Calculations on Gd2S3-type Sc2O3 with r2SCAN (remark: without LO-TO splitting) yield a maximum zone-center phonon frequency (no LO-TO splitting) of 682 cm-1. In the lab, Sc2O3 (Ia-3) shows a highest zone-centre phonon of 669 cm⁻¹ (powder, Raman).
Calculations on Sr4CdAg3In4 (Pm, #6) with SevenNet-0 (machine-learned potential) yield a ΔHf of -0.43 eV atom⁻¹.
With BLYP+D3(BJ)-ATM, we obtain for Sr2PtH4 (I4/mmm, #139) an average volume per atom of 14.1 Å3/atom.
Calculations on Ga (R-3m, #166) with r2SCAN (remark: doubtful: two programs disagree under PBEsol) yield a unit-cell parameter c of 18.38 Å.
With PBEsol, we obtain for MnPbO3 (R-3, #148) a ΔHf of -1.55 eV atom⁻¹.
Calculations on FeB (Cmcm, #63) (under biaxial strain of +2.4% in the (001) plane, other dimensions fixed) with r2SCAN yield a mean distance to the closest neighbouring atom of 1.978 Å, a minimum first-shell distance around Fe of 2.176 Å and a longest Fe bond length in the first coordination shell of 2.251 Å.
With optB88-vdW, we obtain for Nb7Au (P4/mmm, #123) (remark: doubtful: the average over energy may be far from the value at the Fermi level itself, and can even change the other way) a mean density of states in a window of roughly ±0.2 eV centred on EF of 0.937 states/eV per atom.
Calculations on Zn2Cd3SeS4 (Cm, #8) with LDA yield a hole effective mass (harmonic mean over directions) of 0.292 m_0.
With HSE06, we obtain for Ba3SrCa4Sb4 (Amm2, #38) a ΔHf of -1.08 eV atom⁻¹.
Calculations on MgGa2SiN4 (I-42m, #121) (at a pressure of 3 GPa) with PBEsol yield a static relative permittivity of 9.4.
With r2SCAN, we obtain for InPO4 (I-4, #82) a ΔHf of -2.18 eV atom⁻¹.
Calculations on Sc2ZnSnO6 (R3) (+1% uniaxial strain along [0001]) with GW (G0W0@r2SCAN) yield a calculated band gap Eg of 5.10 eV.
Calculations on Lu3RhNi2 (P4/mmm, #123) with r2SCAN yield an average volume per atom of 17.9 Å3/atom.
Calculations on K2MgGeTe4 (I-42m) with HSE06 yield a calculated Eg^dir of 1.558 eV.
Calculations on Fe2AlV (Cmmm, #65) with HSE06 yield a frequency of the highest optical mode at Γ in the computed cell of 446.6 cm-1.
With r2SCAN+SOC, we obtain for Ca4BiTeSBr (I-4m2, #119) an average volume per atom of 29.8 Å3/atom.